DFT results

cubic ZrRu₃B (space group Pm3̄m), cell parameters taken from TaRu₃B; hybrid DFT (HSE06); calculated E_g: 0.00 eV
tetragonal TiTaMo₂Ge₂ (space group P4mm); DFT (PBEsol); calculated E_g: 0.00 eV
3R-gallium monoselenide, +0.8% [112̄0] uniaxial strain; PBE0; calculated E_g: 2.44 eV [observed: unstrained GaSe (R3m): band gap = 2.0 eV]
K2ZrTaO6 (space group Fm-3m); SCAN+rVV10; calculated E_g: 0.00 eV
trigonal CdHgZn₂S₄ (space group P3m1); hybrid DFT (HSE06); calculated E_g: 1.75 eV
rhombohedral ScInGa₂N₄ (space group R3̄m), -2.4% (0001) biaxial strain; hybrid DFT (HSE06); calculated E_g: 2.53 eV
Ti3Nb2Zn (space group Cmmm); DFT (r2SCAN); calculated E_g: 0.00 eV
hexagonal Ca₂PdAuP₂ (space group P6̄m2); DFT (PBEsol); calculated E_g: 0.00 eV
NaAg3Br3I (space group P4/mmm); DFT (r2SCAN); calculated E_g: 1.16 eV
tetragonal calcium disulphide (CaS₂) (space group I4/mcm); hybrid DFT (HSE06); calculated E_g: 2.18 eV
tetragonal BaNbNO₂ (space group P4mm); DFT (LDA); calculated E_g: 1.40 eV [observed: BaNbNO2 (alloy, Pm-3m): band gap = 1.8 eV (optical absorption edge)]
trigonal Nb₂Ru (space group P3̄m1), pressure: 2 GPa; HISS; calculated E_g: 0.00 eV